Computed values

crystal, space group, system, theory, computed lowest direct bandgap [eV], observed
CdZn3Se4, Pmm2, -, DFT-LDA, 0.739, "CdZn3Se4 (alloy, F-43m): band gap 2.46 eV (film, 15 K, photoluminescence)"
InGa2N3, Imm2, under an applied pressure of 2.5 GPa, r2SCAN meta-GGA, 1.117, -